- La$_2$NiOsO$_6$ in P2$_1$/c, monoclinic: DFT (r2SCAN) incompressibility 170 GPa
- alpha-GeS: hybrid DFT (HSE06) calculated E$_g$ 1.7 eV; vs experiment: band gap = 1.59 eV (single crystal, room-temperature absorption)
- Ca2Pt3Si in R-3m, neutral Pt vacancy, Pt-rich: DFT (r2SCAN) formation enthalpy 2.3 eV
- Sr2CuIn3 in P3m1: r2SCAN+rVV10 incompressibility 40 GPa